Task: estimate the PBEsol result for MgAl2O4 spinel [Fd-3m] (remark: without LO-TO splitting).
Answer: top zone-centre optical mode 743 cm-1
In experiments on it, the highest zone-centre phonon is 768 cm⁻¹ (cubic spinel, single crystal, confocal Raman).

Task: estimate the PBEsol result for CaGe<sub>2</sub> [I4/mmm] (remark: without LO-TO splitting).
Answer: top zone-centre optical mode 228 cm-1

Q: What does modified Tersoff (force field) give for hexagonal diamond Si [P6<sub>3</sub>/mmc] (+1.5% [1-100]/[11-20] shear strain) (remark: without LO-TO splitting)?
A: The top zone-centre optical mode is 618 cm-1.
As measured, unstrained Si (4-layer polytype, P63/mmc) has a highest zone-centre phonon of 516 cm⁻¹ (powder, Raman at room temperature).

Q: What does PBEsol give for RuMoCSi [P3m1] (remark: without LO-TO splitting)?
A: The top zone-centre optical mode is 590 cm-1.

Task: estimate the PBEsol result for L10 AuCu [P4/mmm] (at 12 GPa) (remark: without LO-TO splitting).
Answer: top zone-centre optical mode 237 cm-1

Task: estimate the PET-OMAD-S (machine-learned potential) result for defect chalcopyrite CdGa<sub>2</sub>S<sub>4</sub> (P = 3 GPa) (remark: without LO-TO splitting).
Answer: top zone-centre optical mode 379 cm-1
When CdGa2S4 (I-4) at ambient pressure is measured, the highest zone-centre phonon is 367 cm⁻¹ (infrared reflectivity).

Q: What does PET-OMat-S (machine-learned potential) give for zinc-blende Si<sub>0.5</sub>Ge<sub>0.5</sub> [F-43m] ((001) biaxial strain, ε = -2.4%) (remark: without LO-TO splitting)?
A: The top zone-centre optical mode is 413 cm-1.
In the lab, Si0.5Ge0.5 (diamond-type random alloy, Fd-3m) shows a highest zone-centre phonon of 490 cm⁻¹ (film, 300 K, Raman scattering).

Q: What does PBEsol give for L12 LaTl3 [Pm-3m] (remark: without LO-TO splitting)?
A: The top zone-centre optical mode is 114 cm-1.

Q: What does PBEsol give for CoCuAl<sub>3</sub> [P3m1] (remark: without LO-TO splitting)?
A: The top zone-centre optical mode is 387 cm-1.

Q: What does PBE give for rock-salt InP [Fm-3m] (remark: without LO-TO splitting)?
A: The top zone-centre optical mode is 153 cm-1.
Experimentally, InP (zinc blende, F-43m) has a highest zone-centre phonon of 305 cm⁻¹ (single crystal, 300 K, Raman scattering).

Q: What does r²SCAN give for L12 PtCu<sub>3</sub> ((111) biaxial strain, ε = -0.75%) (remark: without LO-TO splitting)?
A: The top zone-centre optical mode is 240 cm-1.

Q: What does PBEsol give for SrPd2Ge2 [I4/mmm] (remark: without LO-TO splitting)?
A: The top zone-centre optical mode is 203 cm-1.

Q: What does PBEsol give for Li<sub>2</sub>RhAl [F-43m] (remark: without LO-TO splitting)?
A: The top zone-centre optical mode is 454 cm-1.

Q: What does PBE give for RhCuAl<sub>2</sub> [P4/mmm] (remark: without LO-TO splitting)?
A: The top zone-centre optical mode is 354 cm-1.

Q: What does PBEsol give for ScGaAlN<sub>3</sub> [I4mm] (remark: without LO-TO splitting)?
A: The top zone-centre optical mode is 712 cm-1.

Q: What does PET-OMat-S (machine-learned potential) give for Zr<sub>2</sub>CP [P-3m1] (remark: without LO-TO splitting)?
A: The top zone-centre optical mode is 498 cm-1.

Q: What does PBEsol give for LiBSiO<sub>4</sub> [I-4] (remark: without LO-TO splitting)?
A: The top zone-centre optical mode is 976 cm-1.

Task: estimate the PBEsol result for NiAgRu<sub>2</sub> [I4/mmm] (remark: without LO-TO splitting).
Answer: top zone-centre optical mode 245 cm-1

Q: What does PBEsol give for nickeline (NiAs) [P63/mmc] (remark: without LO-TO splitting)?
A: The top zone-centre optical mode is 300 cm-1.

Q: What does PBEsol give for InBPSb [P3m1] (remark: without LO-TO splitting)?
A: The top zone-centre optical mode is 658 cm-1.

Task: estimate the PBE result for w-BN [P6<sub>3</sub>mc] (P = 16 GPa) (remark: without LO-TO splitting).
Answer: top zone-centre optical mode 1140 cm-1
Measurements on BN (hexagonal, AA' stacking, P63/mmc) at ambient pressure find a highest zone-centre phonon of 1367 cm⁻¹ (infrared spectroscopy).

Task: estimate the PET-OMat-S (machine-learned potential) result for HfZr<sub>2</sub>N<sub>3</sub> [I4/mmm] (remark: without LO-TO splitting).
Answer: top zone-centre optical mode 487 cm-1

Q: What does PBEsol give for InCl [Cmcm] (remark: without LO-TO splitting)?
A: The top zone-centre optical mode is 132 cm-1.

Q: What does PBEsol give for L12 LaPd<sub>3</sub> (remark: without LO-TO splitting)?
A: The top zone-centre optical mode is 160 cm-1.